The (100) surface of Rb2PdH4 (space group I4/mmm) (12.0 Å film) was studied in SOGGA, where its conduction band minimum below the vacuum level equals 2.0 eV. Experiment gives Hf (P63/mmc) a volume of 22.38 Å³/atom (diffraction). hafnium metal (Hf) (space group Im3̄m, no. 229) was studied in HISS, where its V/N equals 23 Å^3/atom. a (110)-oriented Rh₅Al surface (space group P4/mmm, no. 123) (t_film = 7.7 Å) was studied in r2SCAN+SOC, where its mean density of states in a window of roughly ±0.2 eV centred on EF equals 1.471 states/eV per atom. Within BEEF-vdW, tritin tetraoxide (Sn₃O₄) (space group P2₁/c, no. 14) is found to have a harmonic average of the effective mass of holes over crystal directions of 2.573 m_e. Si on the P site (Si_P) in a sheet of CrPO₅ (1/4 substitution) was studied in HSE06 hybrid DFT, where its cell spin magnetic moment equals 3 μB. A neutral S vacancy (V_S) (site 2 of 2) in HgZn₄S₂Te₃ (space group R3m, no. 160) (relative to the pure elements, supercell of 40 atoms) was studied in PET-OMat-S+D3(BJ) (machine-learned potential), where its defect formation energy equals 3.5 eV. a (001)-oriented Sc₂ZnN surface (space group Cmcm, no. 63) (t_film = 4.4 Å) was studied in optB88-vdW, where its mean density of states in a window of roughly ±0.2 eV centred on EF equals 0.813 states/eV per atom. MoIrCo3Ni3 (space group P-4m2) was studied in r2SCAN meta-GGA, where its mean density of states in a window of roughly ±0.4 eV centred on EF equals 1.015 states/eV per atom, its spin polarization around the Fermi energy equals -13.85 % and its largest local spin magnetic moment μ_spin equals 1.635 μB. Within HSE06 hybrid DFT, a neutral Mg antisite on the Y site (Mg_Y) in MgY₂ScC (space group P4/mmm, no. 123) (supercell of 40 atoms) is found to have a mean density of states in a window of roughly ±0.4 eV centred on EF of 0.639 states/eV per atom. Within r2SCAN meta-GGA, a neutral C vacancy in TiVCSi (space group Pmm2) (32-atom cell, from the pure elements) is found to have a defect formation energy of 1.4 eV. Within r2SCAN meta-GGA, Ga on the Mn site (Ga_Mn) in BaMn₂PAs (space group I4mm, no. 107) (1/10 substitution) (remark: doubtful: the cells may be in different spin or electronic states, so their differences needn't come from the stated change) is found to have a mean density of states in a window of roughly ±0.4 eV centred on EF of 0.508 states/eV per atom. A neutral W vacancy (Vac_W) (site 3 of 3) in W₃VS₇Te (space group P3m1, no. 156) (relative to the pure elements, supercell of 36 atoms) was studied in vdW-DF-C09 (remark: doubtful: it includes the strain energy of another functional's geometry), where its defect formation energy equals 5.9 eV.